Calculated properties

Compound; Symmetry; Case; Functional; Remark; Result; measured
KLaTi2O6; Pmm2; -; BLYP; -; cell volume per atom 12.9 Å³ per atom; -
CoRh4Al5; P4/m; -; PW91; -; electronic density of states near the Fermi level (within about 0.2 eV) 0.304 states/eV per atom; -
Bi3SbSe3Te3; R3m; +1.5% shear strain between [11-20] and [1-100]; GFN1-xTB (tight binding); -; "E(ε) − E(0) 0.446 meV per atom; shearing stress 0.341 GPa"; -
ordered AlP0.5As0.5; P3m1; -; DFT-LDA; -; cell volume per atom 21.3 Å³ per atom; -
LuTlTe2; I4/mcm; -; DFT (PBE); -; calculated smallest valence-to-conduction band gap at the same k-point 0.969 eV; -
ZnTe; F-43m; +0.5% biaxial strain in the (001) plane; r2SCAN+D3(BJ); -; calculated smallest valence-to-conduction band gap at the same k-point 1.907 eV; unstrained ZnTe (F-43m): band gap = 2.39 eV (2 K)
W2MoCrN4; P-3m1; -3% uniaxial strain along [0001]; r2SCAN meta-GGA; doubtful: the average over energy may be far from the value at the Fermi level itself, and can even change the other way; electronic density of states near the Fermi level (within about 0.2 eV) 0.428 states/eV per atom; -
GeBiSb3Te7; P3m1; -; HSEsol; doubtful: the step to a band edge, which was taken from another method's bands, may not hold here; calculated smallest valence-to-conduction band gap at the same k-point 0.378 eV; -